Calculated properties

Crystal, Space group, Theory, Bandgap Eg (QSGW + vertex) [eV], Lowest direct QP bandgap (QSGW incl. vertex correction) [eV], expt.
GaTe3Cl4, P1, QSGW with the vertex, 2.70, 2.70, -
AgInS2, P3m1, QSGW with the vertex, 1.90, 2.14, "AgInS2 (chalcopyrite, I-42d): band gap 1.9 eV; AgInS2 (tetragonal chalcopyrite-type): band gap 1.87 eV"
cubic BAs, F-43m, QSGW with the vertex, 2.13, 4.37, "band gap 1.82 eV (cubic (zinc blende), single crystal, 300 K, UV-visible absorption), smallest direct gap 4.12 eV (zinc blende, 300 K, spectroscopic ellipsometry)"